First-principles data

Q: What does PBEsol give for InTaO4 [Cmmm]?
A: The atomic volume is 12 Å3/atom.
As measured, InTaO4 (P2/c) has a volume of 11.98 Å³/atom (diffraction).